[HSE06@PBE] Mg4GeSiO8 in C2/m, on the lattice of Mg4SnSiO8: theoretical Eg^dir = 4.571 eV
[r2SCANh] hexagonal NaLiS in P6₃/mmc: theoretical Eg^dir = 4.471 eV
[HSE06@PBE] Y3Si6N11 in P4bm, +2% uniaxial strain along [001]: theoretical Eg^dir = 4.376 eV
[LAK] pyrochlore Y2Ge2O7 in Fd-3m, +2.4% uniaxial strain along [111]: theoretical Eg^dir = 4.480 eV
[r2SCAN] rocksalt CsBr in Fm-3m: theoretical Eg^dir = 4.887 eV; vs measured: CsBr (Pm-3m): band gap = 7.3 eV
[PBE0] tetragonal NaLaTi₂O₆ in I-42m: theoretical Eg^dir = 4.362 eV
[PBE0@PBE] thortveitite-type Mg₂As₂O₇, under biaxial strain of +1% in the (001) plane: theoretical Eg^dir = 5.637 eV
[HSE06@PBE] trigonal ordered Cd₀.₅Zn₀.₅S in P3m1, (0001) biaxial strain, ε∥ = +1%, ε⊥ = 0: theoretical Eg^dir = 2.336 eV
[LDA] orthorhombic ordered Sn₀.₅Ge₀.₁Si₀.₄ in Imm2, under biaxial strain of -1% in the (001) plane: theoretical Eg^dir = 0.485 eV
[HSE03] monoclinic ordered ScMg₀.₅Cd₀.₅AlO₄ in Pm, using the Sc₂MgCdGa₂O₈ cell parameters: theoretical Eg^dir = 4.363 eV
[HSE06] triclinic ordered Na₀.₅Li₀.₅LaHf₂O₆ in P1, using the NaLiLa₂Ti₄O₁₂ cell parameters: theoretical Eg^dir = 5.192 eV
[PBEsol] orthorhombic BaPbSn₂O₆ in Amm2: theoretical Eg^dir = 1.538 eV